We ran MACE-MPA-0 (machine-learned potential) on LaCeCu2Sn2 [P-3m1, No. 164] (-1.5% biaxial strain parallel to (11-20)) and found that its atomic volume is 24 Å^3/atom. We ran DFT-PBE on rocksalt GaN [Fm-3m, No. 225] (P = 10 GPa) (remark: doubtful: it includes the strain energy of another functional's geometry) and found that its ΔH relative to P63/mmc is 133.8 meV per atom. When Li2TeO3 [Cc, No. 9] (-1% biaxial strain parallel to (100)) is calculated with DFT-PBE, the electron effective mass is 1.15 mₑ. We ran DFT (LDA) on InScZnO4 [R3m, No. 160] (under uniaxial strain of +2% in the [11-20] direction, other dimensions fixed) and found that its direction-averaged hole mass mh (harmonic mean) is 2.033 mₑ, its E(ε) − E(0) is 3.621 meV per atom and its uniaxial stress (tension positive) is 5.100 GPa. We ran DFT-PBE on ScRh6C2S2 [Pm, No. 6] (+2% biaxial strain parallel to (100)) and found that its atomic volume is 14 Å^3/atom. When ZrTi3O8 [Cm, No. 8] is calculated with r²SCAN+D3(BJ)-ATM, the theoretical band-gap energy is 3.3 eV. We ran DFT-PBE on Fe2Ni3 [R-3m, No. 166] (+0.75% biaxial strain parallel to (0001)) and found that its magnetization M is 1.4 μB/atom. Experimentally, unstrained Fe0.4Ni0.6 (alloy, Fm-3m) has a saturation moment per atom of 1.45 μB. When CuBrCl [Imm2, No. 44] is calculated with rev-vdW-DF2, the density of states N(E) averaged over approximately EF ± 0.4 eV is 0.604 states/eV per atom, the spin polarization P close to the Fermi level is -1.99 % and the largest local magnetic moment (spin contribution) is 0.267 μB. We ran GFN1-xTB (tight binding) on In6PAs5 [Pm, No. 6] (remark: without LO-TO splitting) and found that its highest optical phonon frequency at Γ is 328 cm^-1. We ran r²SCAN+rVV10 on Sn6C5Ge [P3m1, No. 156] (remark: doubtful: it includes the strain energy of another functional's geometry) and found that its formation enthalpy is 0.7 eV atom⁻¹. We ran SevenNet-l3i5 (machine-learned potential) on Sn2TaNb3Ge4Sb2 [I4mm] and found that its isotropic shear modulus μ (Hill approximation) is 60.29 GPa, its Young's modulus (Voigt–Reuss–Hill average) is 157.0 GPa, its elastic stiffness constant C11 is 256.2 GPa, its elastic stiffness constant C12 is 73.82 GPa, its elastic stiffness constant C13 is 70.62 GPa and its elastic stiffness constant C33 is 248.1 GPa. We ran MACE-MPA-0 (machine-learned potential) on WTiO4 [I-4m2, No. 119] (P = 20 GPa) and found that its atomic volume is 11 Å^3/atom. When TiO2 [Pnma] is calculated with DFT-PBE, the energy difference ΔE vs. the rutile-type polymorph is -12.14 meV per atom. We ran PBE+D3 on PbSnAs2 [R3m, No. 160] and found that its atomic volume is 35 Å^3/atom. We ran DFT-PBEsol on Co5Ni2SiGe3 [P-6m2] (at 6 GPa) and found that its density of states N(E) averaged over approximately EF ± 0.4 eV is 0.840 states/eV per atom, its spin polarization P close to the Fermi level is -24.47 % and its largest local magnetic moment (spin contribution) is 0.881 μB. We ran DFT-PBE on BiNbO4 [I-4m2, No. 119] (P = 20 GPa) and found that its atomic volume is 14 Å^3/atom. Measurements on BiNbO4 (P-1) at ambient pressure find a volume of 13.55 Å³/atom (diffraction). When PdHg2Zn [Pmm2, No. 25] is calculated with MACE-MPA-0 (machine-learned potential) (remark: without LO-TO splitting), the highest optical phonon frequency at Γ is 144 cm^-1. We ran RPBE on Au2ZnSnSe4 [I-42m, No. 121] (remark: doubtful) and found that its density of states N(E) averaged over approximately EF ± 0.2 eV is 0.130 states/eV per atom. We ran rev-vdW-DF2 on Sn2SiS4 [P21/c] and found that its unit cell dimension a is 8.210 Å, its length of lattice vector b is 8.249 Å, its lattice constant c is 11.16 Å, its calculated density is 3.871 g/cm³, its average nearest-neighbor distance ⟨dNN⟩ is 2.303 Å and its angle β between the conventional lattice vectors a and c is 116.6 deg. In experiments on it, the density is 3.869 g/cm³ (monoclinic, X-ray density). We ran PBEsol+D3 on RbClF2 [R-3m] and found that its formation enthalpy is -1.8 eV atom⁻¹. When Heusler MnRu2Si [Fm-3m, No. 225] (+3% biaxial strain parallel to (001)) is calculated with DFT-PBE, the theoretical band-gap energy is 0.0 eV. We ran DFT-PBE on SrCaMn2Bi4 [P4mm, No. 99] (uniaxial strain ε = -2.4% along [100]) (remark: not the ground state) and found that its magnetization M is 1.0 μB/atom. We ran DFT-PBE on MgGeN2 [P3m1, No. 156] and found that its atomic volume is 12 Å^3/atom. We ran PET-OMAD-S (machine-learned potential) on Ga2AlP2As [P3m1, No. 156] (-1.2% biaxial strain parallel to (0001)) and found that its E(ε) − E(0) is 3.231 meV per atom and its mean in-plane stress σ∥ (positive = tensile) is -2.079 GPa. When Hf3GeSi2N8 [Pm, No. 6] is calculated with HSE06@PBE, the theoretical band-gap energy is 3.2 eV. When RbOs2S6 [Fd-3m, No. 227] is calculated with DFT (r2SCAN) (remark: doubtful: it includes the strain energy of another functional's geometry), the formation enthalpy is -0.2 eV atom⁻¹. When RuIrO4 [Cmmm, No. 65] (-2.4% equibiaxial strain in (010), other strain components zero) is calculated with DFT (LDA), the density of states N(E) averaged over approximately EF ± 0.2 eV is 0.427 states/eV per atom, the E(ε) − E(0) is 34.36 meV per atom and the mean in-plane stress σ∥ (positive = tensile) is -24.08 GPa. When Co2NiGe6 [P-3m1, No. 164] is calculated with DFT (LDA), the lowest q = 0 optical phonon frequency ν_opt (minus sign if imaginary) is 59.20 cm^-1. We ran DFT-PBEsol on Ta2O5 [Pmmn, No. 59] (+2.25% biaxial strain parallel to (001)) and found that its unit cell dimension a is 3.932 Å, its length of lattice vector b is 13.31 Å, its lattice constant c is 3.856 Å, its calculated density is 7.274 g/cm³, its average nearest-neighbor distance ⟨dNN⟩ is 1.960 Å and its shortest Ta nearest-neighbour distance is 1.928 Å. In the lab, unstrained Ta2O5 (phase not stated) shows a density of 7.8 g/cm³. We ran DFT-PBE on Sc3Ga2AlN6 [Cm, No. 8] (+0.8% biaxial strain parallel to (100)) and found that its lowest q = 0 optical phonon frequency ν_opt (minus sign if imaginary) is 110.7 cm^-1, its mean electronic dielectric constant ε∞ is 6.376 and its long-wavelength refractive index n∞ averaged over polarisation directions is 2.525. We ran GFN1-xTB (tight binding) on Ag2ClBr [P3m1, No. 156] and found that its lowest q = 0 optical phonon frequency ν_opt (minus sign if imaginary) is 27.23 cm^-1. We ran DFT-PBEsol on Li2WO4 [Fd-3m, No. 227] (+1.2% biaxial strain parallel to (001)) and found that its theoretical band-gap energy is 4.6 eV. Experimentally, unstrained Li2WO4 (R-3) has an optical gap of 4.1 eV (direct allowed Tauc fit, UV-Vis Kubelka-Munk Tauc plot).